Computed values

Task: estimate the DFT-PBE result for RhCo in #187 (-1% equibiaxial strain in (0001)).
Answer: a 2.633 Å, lattice constant c 4.225 Å, D_calc 10.59 g cm⁻³, mean distance to the closest neighbouring atom 2.603 Å, d_min(Rh–first shell) 2.603 Å and largest Rh–ligand distance in the first coordination shell 2.633 Å

Q: What does DFT (LDA) give for Sn4S3SeTe4 in #156?
A: The heat of formation is -0.2 eV/atom.

Task: estimate the PET-OMat-S (machine-learned potential) result for ordered Hg0.2Zn0.8Te in #82.
Answer: heat of formation -0.4 eV/atom

Q: What does RPBE give for CsCl-type RuSi in Pm-3m?
A: The K0 is 249 GPa.

Task: estimate the SevenNet-l3i5 (machine-learned potential) result for KLaRu2O6 in #123 (remark: without LO-TO splitting).
Answer: highest Γ-point phonon frequency 583 cm^-1

Q: What does DFT-PBE give for LiVC2O6 in #155?
A: The a is 4.645 Å, the lattice constant c is 16.17 Å, the D_calc is 2.933 g cm⁻³ and the mean distance to the closest neighbouring atom is 1.470 Å.

Q: What does WC give for Ta3GeO8 in #121 (remark: doubtful)?
A: The average DOS within approximately ±0.4 eV of the Fermi level is 0.330 states/eV per atom.

Task: estimate the PET-OMAD-S (machine-learned potential) result for a two-dimensional crystal of TiSnSSe3 (uniaxial Δa/a0 = +2%, with a the shortest lattice vector).
Answer: lowest q = 0 optical phonon frequency ν_opt (minus sign if imaginary) 52.19 cm^-1

Q: What does DFT-PBE give for PbSi2 in C2/m?
A: The D_calc is 5.494 g cm⁻³, the mean distance to the closest neighbouring atom is 2.468 Å, the a is 13.88 Å, the unit-cell parameter b is 4.193 Å, the lattice constant c is 6.044 Å and the interaxial angle β in the conventional cell is 115.1 deg.

Q: What does DFT-PBE give for LaY3O6 in Pm?
A: The heat of formation is -3.5 eV/atom.

Task: estimate the PBE+D3(BJ) result for AlB5P6 in #189 (remark: doubtful).
Answer: hole effective mass mh* harmonically averaged over directions 0.434 m0

Task: estimate the PET-OMAD-S (machine-learned potential) result for ZrO2 in #137 (+3.6% (001) biaxial strain, out-of-plane dimension fixed) (remark: without LO-TO splitting).
Answer: highest Γ-point phonon frequency 594 cm^-1
Experiment gives unstrained ZrO2 (tetragonal, P42/nmc) a highest zone-centre phonon of 648 cm⁻¹ (powder, Raman spectroscopy).

Task: estimate the LAK result for Ba2ZrTaO6 in #123 (ε_[100] = +2%, uniaxial).
Answer: average DOS within approximately ±0.2 eV of the Fermi level 0.206 states/eV per atom

Q: What does PET-MAD-S 1.6 (machine-learned potential) give for Sn4S4SeTe3 in #160?
A: The volume per atom is 28 Å^3/atom.

Q: What does PET-OMat-S (machine-learned potential) give for RuMn3N in #5 (remark: not the ground state; doubtful: it relaxed to a cell whose proportions differ from the given one's by over 8%; without LO-TO splitting)?
A: The highest Γ-point phonon frequency is 678 cm^-1.

Q: What does DFT (LDA) give for Sb2RuAlO6 in C2/m (at 12 GPa)?
A: The average DOS within approximately ±0.2 eV of the Fermi level is 0.368 states/eV per atom.